Calculated properties

At the hybrid DFT (HSE06) level, NiSi (Pmmn) (+1.8% shear strain between [010] and [100]) shows a calculated band gap of 0.00 eV. In experiments on unstrained NiSi (Pnma), the band gap is 0 eV (metallic, no gap).
At the hybrid DFT (HSE06) level, orthorhombic TaNbNi2Si2 (Pmn21) shows a calculated band gap of 0.00 eV.
According to DFT (PBEsol), monoclinic Ba6Se4S (C2/m) ((100) biaxial strain, ε_∥ = +2%, ε_⊥ = 0) has a calculated band gap of 0.00 eV.
According to HSE12s, monoclinic VNi2Se6 (C2/m) (at the lattice parameters of VNi2Te6) has a calculated band gap of 0.00 eV.
At the vdW-DF-C09 level, Al4NPAs2 (P3m1) shows a calculated band gap of 0.00 eV.
At the GW (G₀W₀@r2SCAN) level, trigonal La2STeH2 (P-3m1) shows a calculated band gap of 3.09 eV.
At the MGGAC level, Ni2CuIn2 (P-3m1) shows a calculated band gap of 0.00 eV.
At the hybrid DFT (HSE06) level, monoclinic C6Cl4Se6Ru2 (C2/m) (external pressure of 2 GPa) shows a calculated band gap of 2.11 eV.
At the TPSSh level, β-trilithium phosphate (uniaxial [100] strain of -3%, laterally clamped) shows a calculated band gap of 7.49 eV. In the lab, unstrained Li3PO4 (Pnma) shows an optical gap of 8.16 eV (single crystal, 293 K, optical absorption edge at K = 100 cm-1).
At the DFT-LDA level, monoclinic VSn2TaTe7Se (Pm) (external pressure of 4 GPa) shows a calculated band gap of 0.00 eV.
At the hybrid DFT (HSE06) level, layered perovskite Sr2VO4 shows a calculated band gap of 0.00 eV. When Sr2VO4 (I4/mmm) is measured, the band gap is 0.2 eV (film, optical conductivity).
According to DD-RSH-CAM, tetragonal CsRbBa2P2 (P-4m2) has a calculated band gap of 1.70 eV.
According to SOGGA11, monoclinic C4H4O2 (P21) has a calculated band gap of 3.75 eV.
At the HSE03 level, tetragonal FeCoPd6 (P4/mmm) (-0.75% biaxial strain parallel to (001)) shows a calculated band gap of 0.00 eV.
According to HSE03, hexagonal InGaSe3 (P63/mmc) has a calculated band gap of 0.00 eV.
At the hybrid DFT (HSE06) level, monoclinic K2AlGaS4 (C2) (at the lattice parameters of Rb2AlGaS4) shows a calculated band gap of 3.99 eV.